GeSi4C [Imm2, no. 44], V_Si⁰ (site 4 of 4), 30-site supercell, all Δμ = 0 relative to the elemental phases; SevenNet-l3i5 (machine-learned potential) (remark: doubtful: it relaxed to a cell whose proportions differ from the given one's by over 8%); formation energy 1.77 eV
TiCrP [P-62m, no. 189], (10-10) surface plane, 11.1-Å-thick slab; PET-OMat-S (machine-learned potential); surface energy 2.36 J/m²
Ge3Si3N8 [R-3m], neutral Ge-on-Si antisite, 28-atom cell, from the pure elements; GGA-PBE; formation energy 2.70 eV
CuInSe2 [Pmn21]; PET-MAD-S 1.6 (machine-learned potential) (remark: without LO-TO splitting); highest zone-center phonon frequency 233 cm⁻¹ [observed: CuInSe2 (I-42d): highest zone-centre phonon 212 cm⁻¹ (unpolarised far-infrared reflectivity)]
TaNb2N3 [Amm2, no. 38], (010) surface plane, 7.3-Å-thick slab; GGA-PBEsol; work function 4.23 eV
IrPtSi2, (100)-oriented film, thickness: approx. 7 Å, indexing: ordered cell, substitution: Ru for outermost Ir; LDA; density of states within about 0.2 eV of the Fermi level 0.523 states/eV per atom
SrF2 [Pnma, no. 62], (010) surface plane, 7.5-Å-thick slab; GGA-PBEsol; electron affinity 1.11 eV
Zr3GeO8 [I-42m]; revPBE; volume 11.5 Å³ per atom [observed: volume 10.91 Å³/atom (diffraction)]
ordered GeS0.5Se0.5 [Pmc2_1, no. 26]; HSE06@PBE; calculated band gap 1.35 eV [observed: GeS0.5Se0.5 (alloy, Pnma): band gap 1.38 eV (polarised absorption and photoreflectance)]
Pt2InAs [Pmn2_1, no. 31], (100) surface plane, 7.4-Å-thick slab; LDA; mean distance to the nearest neighbour 2.501 Å; distance between the film's outermost nuclei 5.970 Å; shortest distance between two atoms 2.425 Å
cuprostibite (Cu2Sb), (100) surface plane, 10.1-Å-thick slab; GGA-PBE; mean distance to the nearest neighbour 2.571 Å; distance between the film's outermost nuclei 8.249 Å; shortest distance between two atoms 2.499 Å
LiNiO2 [I41/amd], (001) surface, 6.3 Å film; GGA-PBE; mean distance to the nearest neighbour 1.940 Å; distance between the film's outermost nuclei 4.679 Å; shortest distance between two atoms 1.887 Å
Nb2WMo2 [C2/m, no. 12], (100) surface plane, 6.5-Å-thick slab; GGA-PBEsol; mean distance to the nearest neighbour 2.634 Å; distance between the film's outermost nuclei 4.922 Å; shortest distance between two atoms 2.621 Å
CoNiSi4 [R-3m, no. 166], Mn_Ni, substitution level 1/4; GGA-PBE; density of states within about 0.4 eV of the Fermi level 0.342 states/eV per atom
B1 MgSe; optB88-vdW; volume 21.3 Å³ per atom
TiN, (001) surface plane, 8.4-Å-thick slab; GGA-PBE (remark: doubtful: it includes the strain energy of another functional's geometry); surface energy 1.25 J/m²
Al3Co [Pm-3m, no. 221], (111) surface plane, 10.8-Å-thick slab; LDA; surface energy 0.99 J/m²
InGaNAs [P3m1, no. 156], (11-20) surface plane, 7.2-Å-thick slab; GGA-PBEsol; calculated band gap 0.29 eV
CsICl2 [R-3m], (11-20) surface, 6.0 Å film; PBE+D3(BJ); calculated band gap 2.26 eV
YAlN2 [P3m1, no. 156], (11-20) surface plane, 3.5-Å-thick slab; GGA-PBE; ionization potential 3.65 eV
VRuO4 [Cmmm, no. 65], (010) surface plane, 13.3-Å-thick slab; GGA-PBE; surface energy 0.52 J/m²
Cu2Zn [C2/m, no. 12]; GGA-PBE; density of states within about 0.2 eV of the Fermi level 0.276 states/eV per atom
In2GaP2Bi [P3m1], Ge substituting for Bi, 1 in 4; LDA (remark: doubtful: it includes the strain energy of another functional's geometry); substitution energy -0.34 eV
SrAg2Sn2 [I4/mmm]; vdW-DF2; volume 29.6 Å³ per atom [observed: volume 25.58 Å³/atom (diffraction)]